DFT-PBEsol predicts that NiPt2CoFe6 (#99) has an average volume per atom of 12 Å³/atom. WC predicts that PdAu2Ta (#59) has an average volume per atom of 16 Å³/atom. DFT (LDA) gives C13H6F3I2N (#19) an average volume per atom of 13 Å³/atom. In experiments on it, the volume is 13.91 Å³/atom (120 K, diffraction). DFT-HSE06 gives La2Ni2SnSiAs2 (P4mm) (-1% biaxial strain in the (001) plane) an average volume per atom of 21 Å³/atom. DFT (LDA) predicts that La2Ni3 (Cmce) has an average volume per atom of 18 Å³/atom. In experiments on it, the volume is 19.68 Å³/atom (diffraction). DFT-PBEsol predicts that Pd3Co (#129) has an average volume per atom of 14 Å³/atom. r2SCAN+SOC gives Co4Sc3LaGe2Si2 (#107) (-3% biaxial strain parallel to (001)) an average volume per atom of 17 Å³/atom. rev-vdW-DF2 gives Sn2Pb2TeSSe2 (#8) an average volume per atom of 29 Å³/atom. DFT-PBEsol predicts that PdNi (Cmcm) (spins alternating (100) planes) has an average volume per atom of 13 Å³/atom. MACE-MPA-0 (machine-learned potential) gives Zr5Fe4Si3 (#5) an average volume per atom of 18 Å³/atom. DFT-PBEsol gives Zr2ScN (P63/mmc) an average volume per atom of 18 Å³/atom. DFT-r2SCAN gives Sn7S2Se2Te3 (#12) an average volume per atom of 29 Å³/atom. DFT-HSE06 predicts that SnNi (#12) has an average volume per atom of 16 Å³/atom. Experiment gives SnNi (P63/mmc) a volume of 18.18 Å³/atom (diffraction). PET-OMat-S (machine-learned potential) predicts that NiMo2 (#140) has an average volume per atom of 14 Å³/atom. PET-OMAD-S (machine-learned potential) gives Pb3In2Mg3 (#71) an average volume per atom of 25 Å³/atom. MACE-MPA-0 (machine-learned potential) gives AlZnCo2Rh2Ti2 (#99) an average volume per atom of 13 Å³/atom.